Simulation summary

Calculations on LaPdSn<sub>2</sub> [P4/nmm, #129] with r2SCAN meta-GGA yield a formation energy per atom of -0.71 eV per atom.
Calculations on Na<sub>2</sub>ZnSiSe<sub>4</sub> [I-4, #82] (under an applied pressure of 4 GPa) with MS2 yield a hole effective mass (harmonic mean over directions) of 0.543 m0.
Calculations on Cr<sub>2</sub>Ir<sub>2</sub>C [R-3m, #166] with MACE-MPA-0 (machine-learned potential) yield an atomic volume of 11.6 A^3/atom.
With WC, we obtain for D019 Co3Pt [P63/mmc] (spins parallel) an atomic volume of 11.8 A^3/atom.
Calculations on PrAuAl<sub>3</sub> [I4mm, #107] with TM yield a formation energy per atom of -0.61 eV per atom.
With rev-vdW-DF2, we obtain for CoNiCuAl [P4mm] a total magnetic moment per atom of 0.40 Bohr magnetons per atom.
With HSEsol+SOC, we obtain for Ta<sub>2</sub>W<sub>3</sub>Nb<sub>2</sub> [R-3m, #166] an atomic volume of 16.5 A^3/atom.
With r2SCAN+rVV10, we obtain for MnBiO<sub>3</sub> [Pm-3m, #221] a near-Fermi-level density of states (DOS, window half-width ≈ 0.2 eV) of 0.172 states/eV per atom, a spin polarisation near the Fermi level of 33.37 % and a largest single-site spin moment (m<sub>max</sub>) of 3.385 μB. When MnBiO3 (monoclinic perovskite, C2) is measured, the ordered moment is 3.2 μB (for Mn, 20 K, neutron powder diffraction).
Calculations on Na2UBr6 [Fm-3m] with HSE06 hybrid DFT yield a total magnetic moment per atom of 0.22 Bohr magnetons per atom.
Calculations on rock-salt TaC with MS1 yield a calculated VBM–CBM gap of 0.00 eV.
Calculations on CaTiGe<sub>2</sub>O<sub>7</sub> [C2, #5] ((001) in-plane biaxial strain of +1%, no out-of-plane cell relaxation) with r2SCAN meta-GGA yield a calculated VBM–CBM gap of 3.52 eV.
With DFT (PBEsol), we obtain for tetragonal MoGe<sub>2</sub> (-2.4% isotropic strain within the (100) plane) an atomic volume of 14.3 A^3/atom. Experiment gives unstrained MoGe2 (Pnma) a volume of 15.65 Å³/atom (diffraction).
Calculations on calcite-type FeBO3 [R-3c] (-1% uniaxial strain along [0001]) with DFT-LDA yield a largest single-site spin moment (m<sub>max</sub>) of 4.002 μB. Measurements on unstrained FeBO3 (R-3c) find an ordered moment of 4.7 μB (for Fe, 77 K).
Calculations on RbLi2BrCl2 [Immm] with SevenNet-l3i5 (machine-learned potential) yield a lowest optical phonon frequency at Γ (imaginary shown as negative) of -95.36 cm⁻¹.
Calculations on Cu<sub>3</sub>Ag [I4/mmm, #139] (in the Cu<sub>3</sub>In lattice) with mBEEF (remark: doubtful) yield an average Fermi velocity of 11.21 10⁵ m/s.
Calculations on Ti<sub>2</sub>Br<sub>5</sub>F [Amm2, #38] with r2SCAN+D3(BJ) yield an atomic volume of 27.2 A^3/atom.
Calculations on CrCu<sub>2</sub>ZnN [P4/mmm, #123] with AM05 yield a calculated VBM–CBM gap of 0.00 eV.
With HSE06 hybrid DFT, we obtain for TaPd<sub>2</sub>Ni [I4/mmm, #139] (remark: without LO-TO splitting) a highest Γ-point phonon frequency of 245 cm⁻¹.
With DFT (PBEsol), we obtain for ScNbMnFe [F-43m, #216] a Debye temperature derived from elastic moduli of 428.5 K.
Calculations on Ba<sub>2</sub>SrRhSe<sub>6</sub> [Fm-3m, #225] with DFT-LDA (remark: doubtful: it includes the strain energy of another functional's geometry) yield a formation energy per atom of -1.02 eV per atom.
Calculations on Al<sub>4</sub>P<sub>2</sub>AsSb [P3m1, #156] with PBEsol+D3 yield an atomic volume of 23.1 A^3/atom.
With HSE06+BSE, we obtain for ZnVPO6 [Cm] a lowest direct exciton binding energy of 1.559 eV and a lowest bright exciton energy of 3.157 eV.
Calculations on BaMoSe<sub>4</sub> [I4<sub>1</sub>/a, #88] with DD-r2SCANH yield a calculated minimum direct band gap of 1.500 eV.
Calculations on Te<sub>2</sub>AsPCl<sub>2</sub> [Cm, #8] with r2SCAN+D3(BJ) yield a K<sub>0</sub> of 22 GPa.
Calculations on Sr<sub>2</sub>Au<sub>2</sub>AsSb [P3m1, #156] (in the Ca<sub>2</sub>Au<sub>2</sub>AsSb lattice) with DFT (PBEsol) yield a near-Fermi-level density of states (DOS, window half-width ≈ 0.2 eV) of 0.052 states/eV per atom.
With DFT (PBEsol), we obtain for RbRh<sub>3</sub>O<sub>6</sub> [C2/m, #12] a near-Fermi-level density of states (DOS, window half-width ≈ 0.2 eV) of 0.817 states/eV per atom.
Calculations on WMo<sub>2</sub>Te<sub>6</sub> [C2/m, #12] (+2.4% isotropic strain within the (001) plane) with r2SCAN+rVV10 yield a strain energy per atom of 6.489 meV per atom and an average in-plane stress (tensile positive) of 1.582 GPa.
With r2SCAN+rVV10, we obtain for Ge3Si3C2 [Pm] (+1.5% biaxial strain in the (001) plane) a near-Fermi-level density of states (DOS, window half-width ≈ 0.2 eV) of 0.129 states/eV per atom.
Calculations on K2GeBr3Cl2I [Cm] with DFT (PBEsol) yield an atomic volume of 30.5 A^3/atom.
With DFT-LDA, we obtain for TaTiN [P4/nmm, #129] a near-Fermi-level density of states (DOS, window half-width ≈ 0.2 eV) of 0.935 states/eV per atom.
Calculations on Ag7Ni2 [I4/mmm] (started as I4/mmm) with SOGGA11 yield a formation energy per atom of 0.10 eV per atom.
With DFT-LDA, we obtain for CdHgZnTe<sub>3</sub> [P3m1, #156] a lowest optical phonon frequency at Γ (imaginary shown as negative) of 22.41 cm⁻¹.